HSE predicts that PtPd₄Zn₅ in P4/mmm, tetragonal has a theoretical band gap of 0.00 eV. When VIr (P4/mmm) is measured, the volume is 14.00 Å³/atom (diffraction). r²SCAN predicts that L10 VIr in P4/mmm has a V/N of 13.7 Å3/atom.